Computed values

FeO (Fm-3m, No. 225), +1% (001) biaxial strain | DFT (PBE) | calculated band gap: 0.0 eV
CoMnO6Sr2 (P4/mmm, No. 123) | DFT (PBEsol) | calculated band gap: 0.0 eV
AlBGaN3 (P3m1, No. 156), external pressure of 4.5 GPa | DFT (PBEsol) | calculated band gap: 3.4 eV
Bi3SbTe6 (Pm, No. 6), +4.5% (001) biaxial strain, out-of-plane dimension fixed | PBE+D3(BJ) (remark: doubtful: the gap is so narrow that the bands may be crossed or inverted) | calculated band gap: 0.1 eV
GaTe, ultrathin sheet | DFT (PBEsol) | calculated band gap: 1.5 eV
AgAuNi2 (P2/m, No. 10) | AM05 | calculated band gap: 0.0 eV
HfTi3O8 (P2), +2% biaxial strain in the (001) plane | DFT (PBEsol) | calculated band gap: 2.7 eV
Zr2HfSe6 (I4/mmm), at 6 GPa | HSE06 hybrid DFT | calculated band gap: 0.0 eV
BiGaIn2Sb2 (Cm, No. 8) | TPSS | calculated band gap: 0.0 eV
AsAuK2 (Cmcm, No. 63), +2% (001) biaxial strain | HSE06@PBE | calculated band gap: 1.5 eV
ScInGa2O6 (Cm) | HSE06 hybrid DFT | calculated band gap: 3.5 eV
2H-CSi, -0.5% uniaxial deformation along [0001] | GW (G0W0 from PBE) | calculated band gap: 3.2 eV [measured: unstrained CSi (2H, P63mc): band gap 3.2 eV]
BaCaF4 (P4/mmm, No. 123), using the BaSrF4 cell parameters | PBE+SOC | calculated band gap: 6.0 eV
HfZr3Si4 (Pm), +3.6% shear strain between [100] and [010] | DFT (PBEsol) | calculated band gap: 0.0 eV
Mg3ZnO4 (R-3m) | optB88-vdW | calculated band gap: 3.3 eV
NbO8Rb3 (I-42m, No. 121) | DFT (PBE) | calculated band gap: 2.8 eV
Ge4STe3 (Pm, No. 6) | DFT-LDA | calculated band gap: 0.3 eV
MgO3Zn2 (Cmc21, No. 36), -1.6% uniaxial deformation along [010] | DFT-LDA | calculated band gap: 1.3 eV [measured: MgO3Zn2 (alloy, P63mc): band gap 3.99 eV (film, optical transmission)]
SrNi2Sb2 (P-4m2) | DFT-LDA | calculated band gap: 0.0 eV
Ba3ZrTi2O9 (P4/mmm), +4.5% shear strain between [110] and [001] | HSE06 hybrid DFT | calculated band gap: 3.1 eV
Al3GaO6 (R3, No. 146) | GW (G0W0 from PBE) | calculated band gap: 7.8 eV [measured: Al3GaO6 (alloy, R-3c): band gap 7.88 eV (film, XPS energy-loss onset)]
CdAs2O6 (P-31m) | GW (G0W0 from PBE) | calculated band gap: 4.0 eV
AlN3Sc2 (I4/mmm, No. 139) | DFT-LDA (remark: doubtful: the gap is so narrow that the bands may be crossed or inverted) | calculated band gap: 0.0 eV
Na2O6TiW (R3, No. 146) | DFT (PBE) | calculated band gap: 2.2 eV